Computed values

rock-salt CsCl in Fm-3m | PET-OMAD-S (machine-learned potential) | volume 41 Å^3/atom; vs experiment: volume 43.24 Å³/atom (diffraction)
NaYS2 (sodium yttrium sulfide) in R-3m, at 2 GPa | SCAN | volume 22 Å^3/atom; vs experiment: NaYS2 (R-3m) at ambient pressure: volume 22.49 Å³/atom (302 K, diffraction)
CuZnO2 (copper zinc oxide) in I-42d | SevenNet-0 (machine-learned potential) | volume 12 Å^3/atom
VCr in Pm-3m | AM05 | volume 12 Å^3/atom
calcite LuBO3 in R-3c | PET-OMAD-S (machine-learned potential) | volume 12 Å^3/atom; vs experiment: volume 11.31 Å³/atom (diffraction)
Zr2TiC3 (zirconium titanium carbide) in P-3m1 | PET-OMat-S (machine-learned potential) | volume 12 Å^3/atom
CsCl-type ScAg | DFT (LDA) | volume 19 Å^3/atom; vs experiment: volume 19.86 Å³/atom (diffraction)
Ti2RuCu in P4/mmm | SevenNet-l3i5 (machine-learned potential) | volume 15 Å^3/atom
intermetallic PtAl in R-3m | DFT-r2SCAN | volume 15 Å^3/atom
NaLiO (sodium lithium oxide) in F-43m | DFT (LDA) | volume 11 Å^3/atom
rock-salt KCl in Fm-3m, at 2 GPa | DFT-PBEsol | volume 28 Å^3/atom; vs experiment: KCl (Fm-3m) at ambient pressure: volume 31.15 Å³/atom (diffraction)
cubic double perovskite Ba2MgWO6 | AM05 | volume 13 Å^3/atom; vs experiment: volume 13.32 Å³/atom (diffraction)
MoSi3C4 in P3m1 | DFT-PBE | volume 11 Å^3/atom
NiCuAl2 in P4/mmm | DFT-PBE | volume 13 Å^3/atom
Na2LiSb in P63mc | PET-OMAD-S (machine-learned potential) | volume 26 Å^3/atom
ZnSe (zinc selenide) | DFT-PBEsol | volume 22 Å^3/atom; vs experiment: volume 22.55 Å³/atom (diffraction)